We ran PBEsol+U+V (U and V by linear response) on Cs₂CuFeBr₆ (I4/mmm) (element: Fe) and found that its maximum local magnetic moment (PBEsol+U+V) is 3.82 μB.
We ran DFT-r2SCAN on Cs₂PtAs₄ (P4₂/mmc) and found that its magnetic moment per atom is 0.00 Bohr magnetons per atom.
We ran DFT-PBE on orthorhombic NaClO₄ (Cmcm) and found that its mean atomic volume is 14.5 Å^3/atom. Measurements on NaClO4 (Cmcm) find a volume of 13.58 Å³/atom (diffraction).
When UNb4N5 (P63/mmc) is calculated with DFT-r2SCAN (remark: the magnetic order is undecided), the largest site-resolved magnetic moment is 1.28 μB, the magnetization is 0.19 T, the magnitude of the spin polarisation P at the Fermi energy is 48 % and the lowest energy among non-FM spin configurations, referenced to FM is 0.0 meV per magnetic atom.
When Tm₃Co₄Ni₃B₂ (R3m) is calculated with DFT-PBE (remark: 4f moments left out), the magnetic moment per atom is 0.07 Bohr magnetons per atom.
When KMoF₄ (Cmcm) is calculated with r2SCAN+U, the volumetric mass density is 3.43 g/cm³ and the E_compound − E_competing phases is -9 meV per atom.
When LiFeBO₃ (P6₃/m) is calculated with r2SCAN+U, the calculated smallest direct band-gap energy Eg,dir is 3.55 eV.
We ran DFT-r2SCAN on MnPd₂Zn (P4/mmm) and found that its E_form is -0.57 eV/atom.
When PaZrIr₆ (P4/mmm) is calculated with DFT-r2SCAN, the magnetic moment per atom is 0.00 Bohr magnetons per atom.
We ran DFT-r2SCAN on Ge (I4/mmm) and found that its volumetric mass density is 4.98 g/cm³, its E_compound − E_competing phases is 102 meV per atom, its energy of cohesion is 3.78 eV/atom and its total density of states (TDOS) at EF is 0.01 per eV per atom. Experimentally, Ge (Fd-3m) has a density of 5.323 g/cm³ (at STP). Experimentally, Ge (diamond, Fd-3m) has a cohesive energy of 3.88 eV per atom (0 K).
When Cs₃Er₂Sb₃ (Cmcm) is calculated with G0W0@r2SCAN, before the exciton (remark: 4f levels left out), the one-shot GW bandgap before subtracting the exciton binding energy is 1.51 eV.
We ran DFT-r2SCAN on Pt₃Ge (I4/mcm) and found that its E_form is -0.31 eV/atom.
When CsSe (Immm) is calculated with DFT-r2SCAN, the volumetric mass density is 3.60 g/cm³, the E_compound − E_competing phases is -36 meV per atom and the energy of cohesion is 2.75 eV/atom.
We ran r2SCAN+U on Cu₂Fe₃F₁₀ (C2/m) and found that its E_form is -2.23 eV/atom.
When CsNb(PO₄)₂ (C2/m) is calculated with DFT-PBE, the volumetric mass density is 3.22 g/cm³, the E_compound − E_competing phases is -26 meV per atom and the energy of cohesion is 5.72 eV/atom.
We ran DFT-r2SCAN on GdGaWO₆ (P2₁) and found that its calculated band gap Eg is 3.76 eV.
We ran DFT-HSE06 on LiAlI₄ (P4̄2c) and found that its calculated smallest direct band-gap energy Eg,dir is 4.57 eV.
When Hf₂Ir₅Cu (I4/mmm) is calculated with DFT-PBE, the E_form is -0.67 eV/atom.
We ran DD-RSH-CAM with spin-orbit coupling on BeGa₂S₄ (I4̄2m) and found that its calculated difference between the lowest direct and fundamental band gaps (E_dir − Eg) in DD-RSH-CAM is 0.00 eV.
We ran DFT-r2SCAN on Ta2ZnB2 (I4/mmm) (no spin) and found that its mean atomic volume is 12.7 Å^3/atom.
When PbHgAu4S4 (C2) is calculated with optB86b-vdW, the E_form is -0.13 eV/atom.
When V₂Te₂O₇F₂ (P1̄) is calculated with constrained RPA (on PBEsol's bands without spin), the U/W for the frontier d manifold in the constrained random-phase approximation is 4.46 and the constrained-RPA on-site interaction U for the frontier d manifold is 2.5 eV.
We ran DFT-r2SCAN on CuNiO₂ (C2/m) and found that its E_compound − E_competing phases is 21 meV per atom.
When FeTiBr₂F₅ (Cmmm) is calculated with r2SCAN+U, the mean atomic volume is 20.6 Å^3/atom.
We ran DFT-PBE on NaGd2CF3 (R3m) and found that its calculated band gap Eg is 1.32 eV.
We ran DFT-r2SCAN on Gd₂Pd₅Se₂S₆ (C222) and found that its magnetic moment per atom is 0.00 Bohr magnetons per atom.
We ran DFT-PBE on Ti3Mn6ZnAl2 (Immm) and found that its magnetic moment per atom is 0.81 Bohr magnetons per atom.
We ran r2SCAN+rVV10 on CoCl2 (I-42d) and found that its largest site-resolved magnetic moment is 2.44 μB, its magnetization is 0.00 T and its lowest energy among non-FM spin configurations, referenced to FM is -33 meV per magnetic atom. In the lab, CoCl2 (rhombohedral, R-3m) shows an ordered moment of 3.1 μB (for Co, neutron diffraction).
We ran DFT-r2SCAN on LiEuCu₂P₂ (P3̄m1) and found that its magnetic moment per atom is 0.00 Bohr magnetons per atom.
We ran DFT-r2SCAN on Mg₂C₃ (Pnnm) and found that its mean atomic volume is 12.5 Å^3/atom.
We ran r2SCAN+U on RuV₃O₈ (C2/m) and found that its E_form is -2.15 eV/atom.
When Li₃Ti₂V₂O₈ (C2/m) is calculated with DFT-r2SCAN, the largest site-resolved magnetic moment is 1.66 μB, the magnetization is 0.00 T and the lowest energy among non-FM spin configurations, referenced to FM is -43 meV per magnetic atom.